Simulation summary

| Crystal | Symmetry | Theory | Atomic volume [A^3/atom] | lab value |
|---|---|---|---|---|
| orthorhombic PtDyGe₂ | Immm, orthorhombic | r²SCAN | 19 | volume 19.13 Å³/atom (diffraction) |
| BaSr2Zr2O7 | I4/mmm | r²SCAN | 15 | - |
| tetragonal CrTl₂Cl₅ | P4/mmm, tetragonal | r2SCAN+U | 29 | - |
| monoclinic ReV₂Br₈ | C2/m, monoclinic | r2SCAN+U | 28 | - |
| tetragonal PdIr₄Mn₅ | P4/mmm, tetragonal | GGA-PBE | 14 | - |
| tetragonal NiK₃O₂ | P4/mmm, tetragonal | r²SCAN | 24 | NiK3O2 (P41212): volume 21.34 Å³/atom (diffraction) |
| MnZr2NS2 | P-3m1 | r2SCAN+rVV10 | 15 | - |
| orthorhombic LiSi₂B | C222₁, orthorhombic | r²SCAN | 13 | - |
| Mn9O10 | C2/m | r2SCAN+U | 11 | - |
| orthorhombic Sn₆NiLu₂ | Cmmm, orthorhombic | r²SCAN | 23 | volume 23.24 Å³/atom (diffraction) |
| hexagonal Ir₄NiY | P6/mmm, hexagonal | r²SCAN | 16 | - |
| LuCu5S4 | Pmn21 | r²SCAN | 17 | - |